First-principles data

crystal & space group & functional & volume [Å³/atom] & experimental value \\
\hline
Mn4NBr5 & P-3m1, #164 & r2SCAN+U+rVV10 & 23.3 & - \\
antimony telluroiodide (SbTeI) & P3m1, #156 & DFT-r2SCAN & 38.3 & SbTeI (C2/m): volume = 34.63 Å³/atom (diffraction) \\
rubidium auride (RbAu) & Fm-3m, #225 & DFT-PBE & 45.3 & RbAu (Pm-3m): volume = 34.64 Å³/atom (diffraction) \\
Te2S3Br2 & C2, #5 & r2SCAN+D4 & 30.2 & - \\
RbMoAs & P63/m, #176 & DFT-r2SCAN & 30.3 & - \\
sodium periodate (NaIO4) & P21/c, #14 & DFT-r2SCAN & 12.7 & NaIO4 (I41/a): volume = 14.18 Å³/atom (diffraction) \\
Li6FeCl8 & Fm-3m & r2SCAN+U & 18.0 & - \\
Os4PbB4 & P42/n & DFT-PBE & 13.0 & - \\
barium tetrafluoroberyllate (BaBeF4) & I41/a, #88 & r2SCAN0 & 13.8 & BaBeF4 (Pnma): volume = 13.86 Å³/atom (diffraction) \\
Sr2Rh5B4 & Fmmm, #69 & DFT-r2SCAN & 14.3 & volume = 14.64 Å³/atom (diffraction) \\
KBiPt2O6 & C2/m, #12 & DFT-r2SCAN & 17.5 & - \\
CsHoS2 & R-3m, #166 & r2SCAN+rVV10 & 28.2 & - \\